When wurtz-stannite copper zinc silicon sulfide is calculated with GGA-PBEsol, the lattice constant a is 7.282 Å and the length of lattice vector c is 6.076 Å. When it is measured, a = 7.437, b = 6.4, c = 6.139 Å (single crystal, 296 K, single-crystal X-ray diffraction, on the paper's own axes).